First-principles data

When CeTe3 in No. 63 is calculated with r2SCAN (remark: in its own antiferromagnetic order), the magnetic moment is 0.0 μB/atom. When barite-type PbSO4 is calculated with PBEsol, the atomic volume is 13 Å³ per atom. When GdVO4 in I41/amd is calculated with BLYP (remark: in its own antiferromagnetic order), the magnetic moment is 0.0 μB/atom. When xenotime YPO4 is calculated with LDA, the maximum phonon frequency at Γ with the non-analytical term correction is 1186 cm-1. We ran r2SCANh on HgCs2Se2 in No. 55 and found that its a-axis length is 8.315 angstrom, its b is 10.469 angstrom and its c-axis lattice parameter is 4.792 angstrom. When it is measured, a = 8.185, b = 10.33, c = 4.711 Å (100 K, diffraction, on the paper's own axes). We ran RPBE on AlB2-type TiB2 and found that its bulk modulus K is 242 GPa. Experiment gives it a bulk modulus of 260 GPa (powder, high-pressure X-ray diffraction). We ran HSE06 on orthorhombic PbCsBr3 (on the r2SCAN+rVV10 structure) and found that its calculated bandgap energy is 2.7 eV. When goslarite (ZnSO4·7H2O) is calculated with SCAN, the c33 is 36.0 GPa, the c44 is 11.4 GPa and the c66 is 19.4 GPa.